{"formula": "tetragonal Ga2AlNP2", "sg": "I-4m2", "case": "-1.5% strain applied along the [001] axis", "xc": "r2SCAN+rVV10", "energy relative to the unstrained cell [meV/atom]": 1.348, "uniaxial stress, positive in tension [GPa]": -1.611}
{"formula": "trigonal In5AlAs6", "sg": "P3m1", "case": "-1.5% strain applied along the [1-100] axis", "xc": "PET-MAD-S 1.6+D3(BJ) (machine-learned potential)", "energy relative to the unstrained cell [meV/atom]": 1.336, "uniaxial stress, positive in tension [GPa]": -1.085}
{"formula": "monoclinic KNaTl2I4", "sg": "P2/m", "case": "-3% strain applied along the [100] axis", "xc": "LDA", "energy relative to the unstrained cell [meV/atom]": 1.340, "uniaxial stress, positive in tension [GPa]": -0.362}
{"formula": "K4SSe", "sg": "R-3m", "xc": "PBEsol", "remark": "without LO-TO splitting", "top optical phonon [cm-1]": 175}
{"formula": "corundum-type Ga2O3", "case": "biaxially strained by -2.4% in the (10-10) plane", "xc": "PBEsol", "remark": "without LO-TO splitting", "top optical phonon [cm-1]": 710, "experiment": "Ga2O3 (corundum, R-3c): highest zone-centre phonon 686.7 cm⁻¹ (film, Raman scattering)"}
{"formula": "tetragonal HfInSe", "sg": "P4/nmm", "xc": "PBEsol", "density of states within about 0.2 eV of the Fermi level [states/eV per atom]": 0.405, "Drude plasma energy (mean over directions) [eV]": 4.592, "Drude plasma energy (in the basal plane) [eV]": 5.459, "Drude plasma energy (along c) [eV]": 1.913, "resistivity times mean free path, ρλ (mean over directions) [10⁻¹⁶ Ω m²]": 16.89, "resistivity times mean free path, ρλ (in the basal plane) [10⁻¹⁶ Ω m²]": 12.73}
{"formula": "rhombohedral Pb3MgSe2Te2", "sg": "R3m", "case": "biaxially strained by +1% in the (10-10) plane", "xc": "LDA", "volume [Å³/atom]": 28.5}
{"formula": "orthorhombic Nb2CSi", "sg": "Pmm2", "xc": "PET-MAD-S 1.6 (machine-learned potential)", "bulk modulus [GPa]": 182}
{"formula": "cubic Sc6Sn2C", "sg": "Fm-3m", "xc": "PBEsol", "density of states within about 0.2 eV of the Fermi level [states/eV per atom]": 1.014, "shear modulus (Hill average) [GPa]": 50.49, "Young's modulus (Hill average) [GPa]": 125.7, "elastic constant C11 [GPa]": 130.3, "elastic constant C12 [GPa]": 57.73, "elastic constant C44 [GPa]": 62.98}
{"formula": "triclinic CaMg3Ta2N6", "sg": "P1", "xc": "LDA", "remark": "doubtful: it includes the strain energy of another functional's geometry", "energy of formation [eV/atom]": -1.62}
{"formula": "cubic Sr6ZrO8", "sg": "Fm-3m", "xc": "LDA", "remark": "doubtful", "hole mass (harmonic mean over directions) [m_e]": 1.329}
{"formula": "BaNi2P2", "sg": "I4/mmm", "case": "at 4.5 GPa", "xc": "HSE06", "density of states within about 0.2 eV of the Fermi level [states/eV per atom]": 0.482}
{"formula": "monoclinic Sr2LaHfO6", "sg": "C2/m", "xc": "OFR2", "volume [Å³/atom]": 15.4}
{"formula": "tetragonal Rb2SrSnTe4", "sg": "I-42m", "xc": "PBEsol", "remark": "doubtful", "hole mass (harmonic mean over directions) [m_e]": 1.319}
{"formula": "cubic WPdNi4", "sg": "F-43m", "xc": "HSE12", "calculated band gap [eV]": 0.00}
{"formula": "rhombohedral B12AsP", "sg": "R3m", "xc": "r2SCAN", "hole mass (harmonic mean over directions) [m_e]": 0.593, "highest zone-centre vibration of the computed cell [cm⁻¹]": 1042, "energy of mixing from B6P and B6As in the R-3m structure [meV/atom]": 4.285}
{"formula": "FeCo2AlC", "sg": "P4/mmm", "case": "-2% biaxial strain in the (100) plane", "xc": "HSE06", "remark": "doubtful: the reference from which the result counts may be unsound", "lowest optical phonon at the zone centre (negative if imaginary) [cm⁻¹]": 48.78}
{"formula": "hexagonal AuCuGa2O4", "sg": "P-6m2", "xc": "r2SCAN", "remark": "without LO-TO splitting", "top optical phonon [cm-1]": 743}
{"formula": "trigonal RbAg3Te2", "sg": "P-3m1", "case": "biaxially strained by +1.6% in the (0001) plane", "xc": "PBEsol", "calculated smallest direct gap [eV]": 1.902}
{"formula": "Mg6Tl2N", "sg": "Fm-3m", "xc": "PBEsol", "volume [Å³/atom]": 19.2}
{"formula": "monoclinic KTlAg4Nb2S8", "sg": "Pm", "xc": "HSE06", "remark": "without LO-TO splitting", "top optical phonon [cm-1]": 459}
{"formula": "tetragonal FePdNi", "sg": "I4mm", "xc": "LDA", "density of states within about 0.2 eV of the Fermi level [states/eV per atom]": 0.816, "mean Fermi velocity [10⁵ m/s]": 3.754, "spin polarisation near the Fermi level [%]": -54.65, "largest spin moment on one atom [μB]": 2.681}
{"formula": "monoclinic Ac2Lu2Te5S", "sg": "Cm", "xc": "PBEsol", "volume [Å³/atom]": 31.4}
{"formula": "rhombohedral LuScSe2", "sg": "R-3m", "xc": "MS-B86bl", "density of states within about 0.2 eV of the Fermi level [states/eV per atom]": 0.558, "mean Fermi velocity [10⁵ m/s]": 6.289}